Simulation summary

Compound  Symmetry  System  Functional  Remark  Result  expt.
CaLa2AgAl3Ge2  Amm2  -  HSE06  -  volume 22.7 Å³ per atom  -
RbP3  I4/mcm  -  LDA  -  volume 29.7 Å³ per atom  -
MgZrCu4  F-43m  -  r2SCAN+rVV10  -  energy of formation -0.15 eV per atom  -
chalcopyrite magnesium germanium diarsenide  -  -  r²SCAN  -  lowest optical phonon at the zone centre (negative if imaginary) 76.94 cm⁻¹  -
ordered La2Se0.75S2.25  Pm  -  PBEsol  -  volume 24.8 Å³ per atom  -
Au2Cu3In  P-6m2  lattice parameters set to Au2Ag3In values  HSE06  doubtful: a control may not isolate what it is meant to, or may not be quite as described  density of states within about 0.2 eV of the Fermi level 0.266 states/eV per atom  -
MgSiO3  R3c  at 6 GPa  PBEsol  -  volume 8.2 Å³ per atom  MgSiO3 (Pbca) at ambient pressure: volume = 10.42 Å³/atom (diffraction)
wolframite-type nickel(II) molybdate  -  (001)-plane biaxial strain: -3%  PBEsol+U  not the ground state  net moment 0.33 μB per atom  -
ScAg3As2O8  C2/m  -  M06-2X  -  theoretical band gap 6.07 eV  -
Nb2Ta3V  R-3m  -  HSE06  -  volume 17.8 Å³ per atom  -
Co5Al4Ge  P4/mmm  uniaxial [001] strain of +0.5%  PBEsol+DMFT  -  largest lasting moment of a d shell in the paramagnet 0.298 μB; largest instantaneous moment of a d shell 1.345 μB; mass enhancement of the quasiparticles 1.499  -
SrMgYWO6  Cm  -  HSE06  -  energy of formation -2.68 eV per atom  -
ZrSn3S8  R-3m  -  r2SCAN+D3(BJ)  without LO-TO splitting  top optical phonon 343 cm⁻¹  -
InFeF6  P-1  -  SevenNet-l3i5 (machine-learned potential)  -  shear modulus (Hill average) 22.14 GPa; Young's modulus (Hill average) 45.01 GPa; Poisson's ratio (Hill average) 0.016; longitudinal speed of sound in a polycrystal 3.405 km/s; transverse speed of sound in a polycrystal 2.387 km/s; elastic Debye temperature 311.4 K  -
RhPdO2  R-3m  uniaxially strained by -3% along [11-20], zero transverse strain  r²SCAN  -  mean distance to the nearest neighbour 1.990 Å; shortest distance from O to its first shell of neighbours 1.983 Å; longest distance from O to its first shell of neighbours 2.017 Å  -
strontium zincate (SrZnO2)  Pnma  -  r2SCAN+D3(BJ)-ATM  -  energy of formation -2.36 eV per atom  -